First-principles data

LDA run on orthorhombic Zn6Te2S3Se [Pmm2, #25] finished: hole mass (harmonic mean over directions) = 0.241 m_e, energy of mixing from Zn6S5Se and Zn6Te5Se in the P-4m2 structure = 42.83 meV/atom
PBE run on triclinic Ga7As3PSb3 [P1, #1] finished: mean distance from P to its 4 nearest neighbours = 2.421 Å
vdW-DF2 run on B1 sodium fluoride, Cd atom occupying a Na lattice site, 1-in-16 replacement (remark: doubtful: it includes the strain energy of another functional's geometry) finished: substitution energy = 3.84 eV
LDA run on Au [Fm-3m] finished: density of states within about 0.2 eV of the Fermi level = 0.289 states/eV per atom, mean Fermi velocity = 13.21 10⁵ m/s
PBE run on rhombohedral IrAl [R-3m, #166] finished: calculated band gap = 0.00 eV
PBE run on Ag [Fm-3m], (111) surface, 12.0 Å film finished: mean distance to the nearest neighbour = 2.916 Å, distance between the film's outermost nuclei = 9.501 Å, shortest distance between two atoms = 2.913 Å
revTPSS run on CsCl-type TlI [Pm-3m], neutral I interstitial, 32-atom cell (remark: doubtful) finished: calculated widest gap near the Fermi level = 0.512 eV, calculated gap between filled and empty levels = 0.000 eV [experiment: undoped TlI (Cmcm): band gap 2.8 eV]
PET-OMat-S (machine-learned potential) run on orthorhombic ZrNiSi2 [Pmn21, #31] finished: shear modulus (Hill average) = 63.83 GPa, Young's modulus (Hill average) = 166.1 GPa, Poisson's ratio (Hill average) = 0.301, longitudinal speed of sound in a polycrystal = 6.162 km/s, transverse speed of sound in a polycrystal = 3.287 km/s, elastic Debye temperature = 448.5 K
r2SCAN run on tetragonal Y2BiO2 [I4/mmm, #139], (100) surface plane, 7.8 Å thick film finished: work function = 3.29 eV
LDA run on rhombohedral CdSnPSb [R3m, #160], S atom occupying a P lattice site, 1-in-7 replacement (remark: doubtful: it includes the strain energy of another functional's geometry) finished: substitution energy = -1.04 eV
PBE+D3 run on Pb6SnGeI16, sheet finished: ionization potential = 5.88 eV
PBE+D4 run on BO2N [Pmm2], sheet, 2 layers (remark: doubtful) finished: work function = 7.56 eV
r2SCAN run on cubic magnesium germanide finished: volume = 21.5 Å³/atom
r2SCAN run on InN (indium nitride), C atom occupying a N lattice site, dopant: C, 5.56% (remark: doubtful: the moment doesn't fit the electron count, so bands are partly filled on this k-mesh) finished: calculated gap between filled and empty levels = 0.000 eV
PBE run on trigonal AlB2P3 [P3m1, #156], Si atom occupying a B lattice site (site 1 of 2), 1-in-8 replacement finished: lattice constant a = 3.461 Å, lattice constant c = 8.721 Å, mean distance from the doped site to its 4 nearest neighbours = 2.260 Å, change in volume per atom = 3.653 %
PET-MAD-S 1.6 (machine-learned potential) run on hexagonal KNaAu4 [P63mc, #186] finished: formation energy = -0.33 eV/atom
r2SCAN run on monoclinic InAlN2 [Cm, #8], +1% biaxial strain in the (10-10) plane, indexed on the ordered cell finished: calculated widest gap near the Fermi level = 1.244 eV, calculated gap between filled and empty levels = 1.244 eV [experiment: Al0.5In0.5N (alloy, wurtzite, P63mc): optical gap 2.56 eV (film, sputtered on sapphire, degenerate n-type 10^20-10^21 cm-3, Burstein-Moss shifted)]
AM05 run on trigonal Ga3AlN4 [P3m1, #156] finished: calculated band gap = 2.44 eV [experiment: Ga3AlN4 (alloy, P63mc): band gap 3.95 eV (film, 106 nm, 300 K, spectroscopic ellipsometry)]
r2SCAN run on Ti2SeS [Imm2] (remark: doubtful: it includes the strain energy of another functional's geometry) finished: formation energy = -1.43 eV/atom
PBE run on orthorhombic Li2TaNbO6 [Amm2, #38], (010) surface plane, 10.0 Å thick film finished: surface energy = 0.18 J/m2
MACE-MPA-0 (machine-learned potential) run on cubic BeOs2Si [Fm-3m, #225] finished: formation energy = -0.30 eV/atom
PET-MAD-S 1.6 (machine-learned potential) run on tetragonal Sc2PBrCl2 [P4/mmm, #123] finished: formation energy = -1.78 eV/atom
PET-OMAD-S (machine-learned potential) run on tetragonal ScAlN2 [P4/mmm, #123], (110) surface plane, 6.4 Å thick film finished: surface energy = 1.19 J/m2
HSE06@PBE run on Ge2Si5C [I-4], (100) surface, 13.2 Å film finished: electron affinity = 4.26 eV
PBEsol run on orthorhombic HfTiO4 (hafnium titanate) [Pmn21, #31], (100) surface plane, 7.8 Å thick film finished: surface energy = 0.54 J/m2
r2SCAN run on hexagonal La5Pb3 [P63/mcm, #193], Al atom occupying a Pb lattice site, 1-in-12 replacement finished: density of states within about 0.4 eV of the Fermi level = 0.891 states/eV per atom
PBE+D3(BJ) run on trigonal HfSSe [P-3m1, #164], P atom occupying a S lattice site, 1-in-8 replacement (remark: doubtful) finished: net spin moment of the cell = 0.165 μB, largest spin moment on one atom = 0.018 μB
r2SCAN+D3(BJ) run on monoclinic MgZnI4 [P2/m, #10], 2D sheet, 2-layer stack finished: electron effective mass = 0.38 m_e
PBE+D3(BJ) run on SnSSe [Pmn21] finished: volume = 24.0 Å³/atom
LDA run on monoclinic In2Al5AsP6 [Cm, #8] (remark: doubtful) finished: electron effective mass = 0.33 m_e
HSE06@PBE run on 3R-molybdenum disulfide, 2D sheet, 3-layer stack (remark: doubtful) finished: electron affinity = 3.83 eV [experiment: MoS2 (P63/mmc): electron affinity 4 eV]
AM05 run on tetragonal Li2GaAlTe4 [I-4, #82], neutral Al on the Ga site, 32 atoms per supercell, pure elements as reference (remark: doubtful: it includes the strain energy of another functional's geometry) finished: formation energy = -0.25 eV